orthorhombic ScIn$_2$N$_3$(010) slab [Immm, orthorhombic], 4.6 Å thick / DFT (LDA) (remark: doubtful: it includes the strain energy of another functional's geometry) / surface formation energy 1.1 J m-2
monoclinic ordered Ge$_{2.75}$Si$_{0.25}$C [Pm, monoclinic] / DFT-HSE06 / calculated electronic gap between occupied and empty levels 0.000 eV
Ag5ZnIn [P4/mmm], Sn substituting for In, 1 in 4 / DFT-HSE06 (remark: doubtful: it includes the strain energy of another functional's geometry) / ΔE$_{sub}$ 0.2 eV
PdGeBi [C2/m], (100) surface, 17.5 Å film / DFT (LDA) (remark: doubtful: it includes the strain energy of another functional's geometry) / surface formation energy 0.7 J m-2
NbRu3Ni2Al4 [Amm2], (010) surface, 4.2 Å film / DFT-r2SCAN (remark: doubtful) / electronic DOS in a window of about ±0.2 eV centered on the Fermi energy 0.659 states/eV per atom
rhombohedral Y$_2$GaTe [R-3m, rhombohedral], substitutional scandium impurity at the yttrium site, site fraction 1/14 / r2SCAN+SOC / electronic DOS in a window of about ±0.4 eV centered on the Fermi energy 0.433 states/eV per atom
WRu3Al2, (110) film, about 8 Å thick ({110} on the underlying cubic axes), with Ni for the outermost Al / DFT-r2SCAN / work function 5.0 eV
orthorhombic Ge$_2$N$_2$O [Cmc2$_1$, orthorhombic], substitutional phosphorus impurity at the nitrogen site, 12.5% P doping / DFT-HSE06 / calculated maximum bandgap in the neighbourhood of the Fermi energy 3.849 eV / calculated electronic gap between occupied and empty levels 3.849 eV
tetragonal Ag$_2$GaAlSe$_4$ [I-4, tetragonal], substitutional zinc impurity at the aluminum site, site fraction 1/4 / PET-OMat-S (machine-learned potential) / ΔE$_{sub}$ 0.9 eV
monoclinic BiGaSe$_3$(010) slab [P2$_1$/m, monoclinic], 11.7 Å thick / DFT-HSE06 (remark: doubtful: the cells may differ in a second way, such as a distortion that only some of them made, so their differences needn't come from the stated change) / electron affinity (EA) 4.0 eV
Cr2Hf2C3 [C2/m], (001) surface, 4.8 Å film / PBEsol+DMFT / calculated electronic band gap 0.0 eV
tetragonal ordered ZnS$_{0.4}$Te$_{0.6}$(100) slab [I-4m2, tetragonal], 8.2 Å thick / DFT-HSE06 / surface formation energy 0.3 J m-2
RuPdGa$_2$, thin film exposing the (110) face, around 9 angstroms thick, outermost gallium swapped out for tin / WC / electronic DOS in a window of about ±0.2 eV centered on the Fermi energy 0.444 states/eV per atom
tetragonal PoGa$_2$Se$_4$(100) slab [I4/m, tetragonal], 3.8 Å thick / DFT-PBEsol / surface formation energy 0.4 J m-2
orthorhombic FeAsO$_4$ [Pmn2$_1$, orthorhombic] / PBEsol+U (remark: not the ground state) / largest atomic spin magnetic moment 4.170 μ_B [observed: FeAsO4 (P21/c): ordered moment 4.01 μB (for Fe, 4.2 K, time-of-flight neutron powder diffraction)]
trigonal RuRh$_4$Pt$_7$ [P-3m1, trigonal], substitutional palladium impurity at the rhodium site (site 1 of 2), 25% Pd doping / optB86b-vdW / electronic DOS in a window of about ±0.4 eV centered on the Fermi energy 1.532 states/eV per atom
trigonal ZrMoSe$_3$Te [P3m1, trigonal], substitutional antimony impurity at the selenium site (site 2 of 3), site fraction 1/12 / SCAN+rVV10 (remark: doubtful: it includes the strain energy of another functional's geometry) / ΔE$_{sub}$ 1.6 eV
tetragonal TaNi [P4/nmm, tetragonal] / DFT-PBEsol / elastic tensor component C$_{13}$ 181.0 GPa / elastic tensor component C$_{33}$ 343.1 GPa / elastic tensor component C$_{44}$ 110.6 GPa / ν (Hill average) 0.332 / polycrystalline longitudinal elastic wave velocity v$_l$ 4.949 km s⁻¹ / speed of sound (shear waves, polycrystal) 2.480 km s⁻¹
tetragonal FeF$_3$ [I4$_1$/amd, tetragonal], substitutional zinc impurity at the iron site, site fraction 1/8 / GAM (remark: doubtful: the moment doesn't fit the electron count, so bands are partly filled on this k-mesh) / M$_{tot}$ per cell 5.252 μ_B / largest atomic spin magnetic moment 4.167 μ_B
rhombohedral Ti$_2$PSe$_2$ [R-3m, rhombohedral], isolated sheet, 1-layer slab / r2SCAN+rVV10 (remark: doubtful: it includes the strain energy of another functional's geometry) / ΔH$_f$ -1.3 eV atom⁻¹
cubic HfPdAgAl [F-43m, cubic], substitutional tin impurity at the aluminum site, site fraction 1/8 / DFT-r2SCAN / lattice parameter along the a axis 6.490 Å / average bond length at the dopant site (8 nearest neighbors) 2.907 Å / atomic volume change ΔΩ/Ω$_0$ 1.098 %
monoclinic Pd$_2$PtB$_2$ [C2, monoclinic] / MS-B86bl / atomic volume 12 Å³ per atom
trigonal Au$_7$Cu$_2$ [P-31m, trigonal], substitutional zinc impurity at the gold site (next to 6 Au and 6 Cu), site fraction 1/21 / PET-OMat-S (machine-learned potential) / ΔE$_{sub}$ -0.5 eV
InNbO$_3$, neutral indium-on-niobium antisite defect in a sheet, 30-site supercell / DFT-HSE06 (remark: doubtful) / ionization potential 5.1 eV
monoclinic FePt$_2$Au$_3$ [Cm, monoclinic] / DFT-r2SCAN / atomic volume 16 Å³ per atom
Heusler FeCo$_2$Ge [Fm-3m, cubic], substitutional aluminum impurity at the iron site, site fraction 1/8 / DFT-r2SCAN / ΔE$_{sub}$ -0.4 eV
tetragonal Mg$_4$FeRh$_5$(101) slab [P4/mmm, tetragonal], 12.0 Å thick / DFT-r2SCAN / work function 3.7 eV
orthorhombic RbC$_2$N$_2$I$_3$ [Pmmn, orthorhombic], neutral nitrogen vacancy, supercell size: 32 atoms, reference: pure elements / LAK (remark: doubtful: it includes the strain energy of another functional's geometry) / defect formation energy 3.9 eV
triclinic TaReS$_4$ [P-1, triclinic], substitutional chlorine impurity at the sulfur site (site 3 of 4), site fraction 1/24 / rVV10 / electronic DOS in a window of about ±0.4 eV centered on the Fermi energy 0.289 states/eV per atom
Sb2AsS2 [C2/m], C substituting for As, 1 in 6 / rVV10 / electronic DOS in a window of about ±0.4 eV centered on the Fermi energy 0.130 states/eV per atom
tetragonal Ga$_4$NbVP$_2$O$_{16}$ [I-4, tetragonal] / revTPSS (remark: doubtful: it includes the strain energy of another functional's geometry) / enthalpy of mixing ΔH$_{mix}$ from the P-4 end members Ga$_2$VPO$_8$ and Ga$_2$NbPO$_8$ -0.099 meV/atom
rhombohedral SnS$_2$ [R-3m, rhombohedral], substitutional chromium impurity at the tin site (site 1 of 2), site fraction 1/12 / rVV10 / ΔE$_{sub}$ 0.0 eV